DFT results

When Ag2S (Cmcm) (-3% uniaxial strain along [100]) is calculated with DFT-PBEsol, the V/N is 20.0 A^3/atom. In the lab, unstrained Ag2S (P21/c) shows a volume of 17.97 Å³/atom (diffraction).
We ran MACE-MPA-0 (machine-learned potential) on L11 PdAg (R-3m, rhombohedral) and found that its V/N is 16.5 A^3/atom.
We ran WC on C2 Mo1 Si1 (P3m1, trigonal) ((10-10) biaxial strain, ε = +3%) and found that its average vF is 3.406 10⁵ m/s.
We ran DFT-PBE on FeSi-type RuSi (P213) and found that its V/N is 13.3 A^3/atom.
We ran revPBE on C2 Si1 Ta1 (Pm, monoclinic) (-2.25% axial strain in the [001] direction) and found that its near-Fermi-level density of states (DOS, window half-width ≈ 0.4 eV) is 0.336 states/eV per atom.
We ran SevenNet-l3i5 (machine-learned potential) on Ag2 In1 S4 Y1 (I-4, tetragonal) and found that its V/N is 26.5 A^3/atom.
When C2 Si1 W1 (P3m1, trigonal) (+1% axial strain in the [11-20] direction) is calculated with DFT (LDA), the near-Fermi-level density of states (DOS, window half-width ≈ 0.2 eV) is 0.350 states/eV per atom.
When nitratine (sodium nitrate) (R-3c, rhombohedral) is calculated with DFT-r2SCAN, the computed energy band gap is 3.56 eV.
We ran DFT-PBEsol on PdSi (Pm-3m) (at 1.5 GPa) and found that its D_calc is 8.165 g cm⁻³, its ⟨dNN⟩ is 2.609 Å and its minimum Pd–neighbor distance d_min is 2.609 Å. In experiments on PdSi (MnP type, Pnma) at ambient pressure, the density is 7.62 g/cm³ (X-ray density).
When a 2D form of vanadium disulfide (VS2) is calculated with DFT-PBE (remark: doubtful: so small a gap may close between the k-points), the computed energy band gap is 0.10 eV.
We ran GW (G0W0 from PBE) on titania (TiO2) (P3221, trigonal) and found that its computed lowest direct bandgap is 5.685 eV. Experiment gives TiO2 (anatase, I41/amd) a smallest direct gap of 3.98 eV (experiment quoted from earlier work).
We ran rigid-ion Morse (force field) on Mg2 O5 Zn3 (Imm2, orthorhombic) and found that its frequency of the lowest Γ-point optical mode (negative values denote imaginary frequencies) is 75.08 cm⁻¹.
When niobium metal (Nb) (Fm-3m, cubic) is calculated with GFN1-xTB (tight binding) (remark: doubtful: the cell is unstable against strain in DFT), the stiffness matrix element C11 is 31.86 GPa, the stiffness matrix element C12 is 114.8 GPa and the stiffness matrix element C44 is -32.14 GPa.
We ran DFT (LDA) on Hf1 Si4 Ta1 (Pmma, orthorhombic) (in the TiTaSi4 lattice) and found that its near-Fermi-level density of states (DOS, window half-width ≈ 0.4 eV) is 0.350 states/eV per atom.
We ran MACE-MPA-0 (machine-learned potential) on rocksalt sodium bromide and found that its V/N is 27.6 A^3/atom. In experiments on it, the volume is 26.65 Å³/atom (305 K, diffraction).
We ran DFT (LDA) on α-Sn (Fd-3m) and found that its V/N is 33.9 A^3/atom. In experiments on it, the volume is 34.19 Å³/atom (diffraction).
We ran PET-OMat-S (machine-learned potential) on Si4 Ti1 V1 (Amm2, orthorhombic) (remark: without LO-TO splitting) and found that its highest phonon wavenumber at q = 0 (without LO–TO splitting) is 455 cm⁻¹.
When AlB3N4 (Imm2) (at 1.5 GPa) is calculated with PET-MAD-S 1.6+D3(BJ) (machine-learned potential), the frequency of the lowest Γ-point optical mode (negative values denote imaginary frequencies) is -214.6 cm⁻¹.
When Ag2 Au1 Sb1 (P-6m2, hexagonal) is calculated with DFT-PBEsol, the near-Fermi-level density of states (DOS, window half-width ≈ 0.2 eV) is 0.340 states/eV per atom, the Drude ħω_p (rms average over x, y and z) is 8.040 eV, the Drude plasma frequency for light polarized in the basal plane is 8.686 eV, the c-axis Drude plasma frequency is 6.561 eV, the directionally averaged resistivity–mean free path product is 9.619 10⁻¹⁶ Ω m² and the basal-plane ρλ is 8.259 10⁻¹⁶ Ω m².
We ran DFT-PBEsol on Ag1 Co1 (R-3m, rhombohedral) (↑↓↑↓ spin stacking of (11-20) planes) and found that its near-Fermi-level density of states (DOS, window half-width ≈ 0.4 eV) is 1.532 states/eV per atom, its maximum atom-resolved spin moment is 1.439 Bohr magnetons and its energy difference ΔE relative to the calculation started from ferromagnetic (FM) order is 177.8 meV per Co atom.
We ran PBEsol+D3(BJ) on a sheet of InGaSSe and found that its electron affinity is 4.47 eV.
When rocksalt indium(III) arsenide (Fm-3m, cubic) is calculated with DFT (LDA), the near-Fermi-level density of states (DOS, window half-width ≈ 0.2 eV) is 0.560 states/eV per atom and the average vF is 8.597 10⁵ m/s.
We ran DFT-PBE on hexagonal Laves phase TiFe2 (remark: doubtful) and found that its formation energy from the elements is -0.29 eV per atom. When it is measured, the formation enthalpy is -87.4 kJ/mol, or -0.302 eV/atom.
We ran SevenNet-0 (machine-learned potential) on silver aluminium telluride (AgAlTe2) (P3m1, trigonal) and found that its K0 is 39 GPa.
We ran SevenNet-l3i5 (machine-learned potential) on Fe2 Mn1 Ni5 Pt4 (Pmm2, orthorhombic) ((100) biaxial strain, ε = -1%) and found that its V/N is 12.7 A^3/atom.
We ran DFT (LDA) on rutile nickel(II) fluoride ((001) biaxial strain, ε = +1%) (remark: doubtful) and found that its V/N is 10.1 A^3/atom. Experiment gives unstrained NiF2 (P42/mnm) a volume of 11.11 Å³/atom (diffraction).
We ran RPBE on Bi1 Tl1 (Pm-3m, cubic) (at 0.5 gigapascals) and found that its computed energy band gap is 0.00 eV.
We ran Tersoff (force field) on Ge3 Si1 (C2/m, monoclinic) ((100) biaxial strain, ε = -1.6%) and found that its frequency of the lowest Γ-point optical mode (negative values denote imaginary frequencies) is 163.1 cm⁻¹.
We ran SevenNet-l3i5 (machine-learned potential) on Ba1 Nb1 O6 Sc2 (R32, rhombohedral) and found that its frequency of the lowest Γ-point optical mode (negative values denote imaginary frequencies) is -220.2 cm⁻¹.
When red lead (Pb3O4) (+2% axial strain in the [100] direction) is calculated with DFT-PBEsol, the computed lowest direct bandgap is 1.266 eV.
When Bi1 O6 Pb2 Ta1 (P4/mmm, tetragonal) is calculated with SevenNet-0 (machine-learned potential) (remark: without LO-TO splitting), the highest phonon wavenumber at q = 0 (without LO–TO splitting) is 762 cm⁻¹.
We ran SevenNet-0+D3(BJ) (machine-learned potential) on Mg4 O8 Si1 Sn1 (F-43m, cubic) and found that its formation energy from the elements is -2.61 eV per atom.